Calculated properties

CrNi3 [Pmmn] by PET-OMat-S (machine-learned potential) -> volume per atom 10.9 Å³/atom
ZrCuAl [Imma] by r²SCAN -> volume per atom 16.2 Å³/atom
A15 Ti3Ir, uniaxial [001] strain of +1% by r2SCAN+SOC -> volume per atom 15.6 Å³/atom; vs expt.: unstrained Ti3Ir (Pm-3n): volume = 15.71 Å³/atom (diffraction)
Ti2MnPt2CoAl2 [C2] by PET-OMat-S (machine-learned potential) (remark: not the ground state) -> volume per atom 13.9 Å³/atom
Ta2IrAl3 [P6_3/mmc], P = 4 GPa by r2SCAN-L -> volume per atom 15.0 Å³/atom
Au7Al [P-1] by r²SCAN -> volume per atom 17.3 Å³/atom
FrK2AgAu2Sb2 [C2/m] by HSE06 -> volume per atom 33.7 Å³/atom
Pd3SnSSe4 [P3m1] by r2SCAN+rVV10 -> volume per atom 19.8 Å³/atom
LaCoSiP [P4/nmm] by GGA-PBEsol -> volume per atom 18.2 Å³/atom
V5S4 [I4/m], +0.5% uniaxial strain along [001] by GGA-PBEsol -> volume per atom 13.6 Å³/atom; vs expt.: unstrained V5S4 (I4/m): volume = 14.47 Å³/atom (diffraction)
ZrSnSi6C4Ge4 [Amm2] by PET-OMAD-S (machine-learned potential) -> volume per atom 16.1 Å³/atom
RuCo2NiRh2Al6 [Pmm2] by HSEsol -> volume per atom 12.0 Å³/atom
AgFeBr2I2 [C2] by GGA-PBEsol -> volume per atom 34.0 Å³/atom
ScRhInAl4 [P4/mmm] by MS0 -> volume per atom 17.8 Å³/atom
V3MnAl2C2 [P3m1] by PET-OMat-S (machine-learned potential) -> volume per atom 11.8 Å³/atom
C10H8N2 [P2_1/c], P = 3 GPa by r2SCAN+D3(BJ) -> volume per atom 8.6 Å³/atom; vs expt.: C10H8N2 (P21/c) at ambient pressure: volume = 10.67 Å³/atom (100 K, diffraction)